{"compound": "SrWO2Se", "space_group": "P4/mmm", "method": "PW91", "remark": "doubtful: it includes the strain energy of another functional's geometry", "formation energy from the elements [eV per atom]": -1.6}
{"compound": "monoclinic ordered Mg0.25Hg0.75O", "space_group": "Pm, #6", "method": "r2SCAN meta-GGA", "mean O-site bond distance (CN = 4) [Å]": 2.199}
{"compound": "ZrSi2N4", "space_group": "Pm", "system": "-1% uniaxial strain along [100]", "method": "PET-OMAD-S (machine-learned potential)", "E_strain [meV per atom]": 0.461, "uniaxial normal stress (compression negative) [GPa]": -1.216}
{"compound": "monoclinic Ho4Ni2InGe4", "space_group": "C2/m, #12", "method": "DFT (PBE)", "volume [Å³/atom]": 20, "measured": "volume 19.50 Å³/atom (293 K, diffraction)"}